Calculated properties

Crystal, Space group, System, Functional, Remark, Result, experiment
In2GaAlS6, Cm, -, PBEsol, doubtful, hole eff. mass (directional harmonic avg.) 0.676 m0, -
YNbO4, P-4m2, at 5 GPa, LDA, -, mean atomic volume 10.9 Å³/atom, YNbO4 (C2/c) at ambient pressure: volume 12.36 Å³/atom (diffraction)
CoCu3, Pmm2, -, PBEsol, -, frequency of the lowest Γ-point optical mode (negative values denote imaginary frequencies) 108.0 cm^-1, -
SnSe, P4/nmm, -, r²SCAN+rVV10, without LO-TO splitting, highest phonon wavenumber at q = 0 (without LO–TO splitting) 142 cm^-1, -
Nb3MoS7Se, #156, "+1.5% biaxial strain in the (0001) plane, other dimensions held", GFN1-xTB (tight binding), -, calculated E_gap 0.00 eV, -
Mg3Cd4SeTe6, #8, -, PBEsol+D3, -, hole eff. mass (directional harmonic avg.) 0.296 m0, -
Ga2Al3N4As, Imm2, -, r2SCAN, -, a 3.294 Å; cell length b 3.298 Å; c 23.47 Å; volumetric mass density 4.577 g/cm³; mean nearest-neighbour distance 1.983 Å, -
Au, Im-3m, -, PET-MAD-S 1.6 (machine-learned potential), -, mean atomic volume 17.8 Å³/atom, "Au (Fm-3m): volume 16.88 Å³/atom (293 K, diffraction)"